DFT results

delafossite silver indium oxide [No. 166], +1.6% biaxial strain in (11-20), no Poisson relaxation by M08-SO → theoretical minimum direct band gap 5.151 eV [measured: unstrained AgInO2 (3-layer polytype, R-3m): smallest direct gap = 3.0 eV (powder, diffuse reflectance)]
Rb2Ca2SbBi [P4mm] by LDA (VWN) → theoretical minimum direct band gap 1.125 eV
HfSi5C6 [R3], -1.5% biaxial strain in the (0001) plane by DSH → theoretical minimum direct band gap 3.168 eV
Sr3S2Se [No. 164], in the Ba3S2Se lattice by PBEsol → theoretical minimum direct band gap 2.464 eV
LiNbO3-type zinc metatitanate [No. 161], -1.5% uniaxial deformation along [0001] by TPSSh → theoretical minimum direct band gap 4.005 eV [measured: unstrained ZnTiO3 (R-3): band gap = 3.1 eV]
CaAl2B2O7 [No. 155] by HSEsol → theoretical minimum direct band gap 6.451 eV
Sn6SeTe5 [No. 12], in the Pb6SeTe5 lattice by HSE06 → theoretical minimum direct band gap 0.399 eV
CaO2 [C2/c] by PBEsol → theoretical minimum direct band gap 2.984 eV